Calculated properties

Q: What does HSE06 give for Mo5Nb3 (space group #65)?
A: The density of states within about 0.2 eV of the Fermi energy is 0.398 states/eV per atom.

Task: estimate the r2SCAN-L result for ZnY2Si (space group #38) (keeping the Y2ZnAl lattice).
Answer: density of states within about 0.2 eV of the Fermi energy 1.091 states/eV per atom and average Fermi velocity 2.510 10⁵ m/s

Experimentally, Fe3Ge (Pm-3m) has an ordered moment of 2.2 μB (for Fe, magnetization and Mossbauer spectroscopy).
Q: What does r2SCAN+SOC give for L12 Fe3Ge?
A: The density of states within about 0.2 eV of the Fermi energy is 0.401 states/eV per atom, the maximum spin magnetic moment on a single atom is 2.693 Bohr magnetons and the maximum on-site orbital magnetic moment (absolute value) is 0.054 Bohr magnetons.

Task: estimate the SCAN result for ZrTiW (space group Imma).
Answer: density of states within about 0.2 eV of the Fermi energy 1.356 states/eV per atom

Q: What does r²SCAN give for W6GeSi (space group #200)?
A: The density of states within about 0.2 eV of the Fermi energy is 0.426 states/eV per atom.

Q: What does HSE06 give for Ni5Mo (space group #189)?
A: The density of states within about 0.2 eV of the Fermi energy is 0.593 states/eV per atom, the Voigt–Reuss–Hill shear modulus is 74.04 GPa, the E_Hill is 201.5 GPa, the C11 is 360.6 GPa, the C12 is 208.1 GPa and the C13 is 152.1 GPa.

Task: estimate the LDA result for ZnRuBa2O6 (space group #225) (-2% strain applied along the [111] axis) (remark: not the ground state).
Answer: density of states within about 0.2 eV of the Fermi energy 0.603 states/eV per atom, spin polarization near EF 62.13 % and maximum spin magnetic moment on a single atom 1.040 Bohr magnetons

Q: What does MS2 give for VTi2Si2 (space group #127) (+0.5% strain applied along the [110] axis)?
A: The density of states within about 0.2 eV of the Fermi energy is 0.519 states/eV per atom.

Q: What does LDA give for IrNiSi4 (space group R-3m)?
A: The density of states within about 0.2 eV of the Fermi energy is 0.222 states/eV per atom.

Q: What does BLYP give for ZnPdPtSc (space group #119)?
A: The density of states within about 0.2 eV of the Fermi energy is 0.505 states/eV per atom and the average Fermi velocity is 4.808 10⁵ m/s.

Task: estimate the GAM result for GeAs (space group I4mm).
Answer: density of states within about 0.2 eV of the Fermi energy 0.307 states/eV per atom, average Fermi velocity 11.53 10⁵ m/s, Drude plasma energy ħω_p averaged over directions 7.119 eV, in-plane Drude plasma frequency 8.568 eV, Drude plasma frequency for light polarized along c 2.288 eV and direction-averaged resistivity scaling figure of merit (ρ0λ) 12.20 10⁻¹⁶ Ω m²

Task: estimate the GGA-PBEsol result for LuPd2Si2 (space group I4/mmm).
Answer: density of states within about 0.2 eV of the Fermi energy 0.493 states/eV per atom, Drude plasma energy ħω_p averaged over directions 5.504 eV, in-plane Drude plasma frequency 4.661 eV, Drude plasma frequency for light polarized along c 6.887 eV, direction-averaged resistivity scaling figure of merit (ρ0λ) 10.69 10⁻¹⁶ Ω m² and basal-plane ρλ 13.89 10⁻¹⁶ Ω m²

Q: What does LDA give for WSSe (space group C2/m)?
A: The density of states within about 0.2 eV of the Fermi energy is 0.349 states/eV per atom.

Q: What does optB88-vdW give for Nb2MoZn (space group P4/mmm)?
A: The density of states within about 0.2 eV of the Fermi energy is 0.547 states/eV per atom.

Task: estimate the LDA (VWN) result for 1T-VSe2 (space group #164) (applied [1-100]–[11-20] shear of +1.5%).
Answer: density of states within about 0.2 eV of the Fermi energy 0.891 states/eV per atom, average Fermi velocity 2.655 10⁵ m/s and maximum spin magnetic moment on a single atom 0.000 Bohr magnetons

Task: estimate the PBEsol+SOC result for CuCo2Nb (space group #123).
Answer: density of states within about 0.2 eV of the Fermi energy 0.214 states/eV per atom

Task: estimate the vdW-DF3-opt1 result for CoZrMg (space group #63).
Answer: density of states within about 0.2 eV of the Fermi energy 0.683 states/eV per atom

Task: estimate the rSCAN result for MoCu3Al2 (space group P4/mmm).
Answer: density of states within about 0.2 eV of the Fermi energy 0.174 states/eV per atom

Task: estimate the LDA result for GaTi2O (space group #160).
Answer: density of states within about 0.2 eV of the Fermi energy 0.760 states/eV per atom and average Fermi velocity 1.802 10⁵ m/s

Task: estimate the GGA-PBEsol result for Ga3InBa (space group #119) ((001) biaxial strain, ε = +3%).
Answer: density of states within about 0.2 eV of the Fermi energy 0.301 states/eV per atom, strain energy 8.941 meV per atom and mean in-plane stress (negative in compression) 1.968 GPa

Task: estimate the HSE06+D3(BJ) result for TaHf2Se3Te3 (space group #156) ((0001) biaxial strain, ε = -4.5%) (remark: doubtful).
Answer: density of states within about 0.2 eV of the Fermi energy 0.370 states/eV per atom

Q: What does HSE06 give for Al3In2CuY3 (space group #189)?
A: The density of states within about 0.2 eV of the Fermi energy is 0.374 states/eV per atom.

Q: What does r²SCAN give for Zr4BN3 (space group #221)?
A: The density of states within about 0.2 eV of the Fermi energy is 0.310 states/eV per atom.

Task: estimate the HSE06 result for CuRu2W (space group #225).
Answer: density of states within about 0.2 eV of the Fermi energy 0.751 states/eV per atom and average Fermi velocity 3.964 10⁵ m/s